Simulation summary

Formula  Symmetry  Functional  Formation energy from the elements [eV per atom]  measured
ZrS<sub>3</sub> (zirconium trisulfide)  P2<sub>1</sub>/m  DFT-LDA  -1.4  formation enthalpy = -619.8 kJ/mol (powder, assessed value from Chemical Thermodynamics of Zirconium)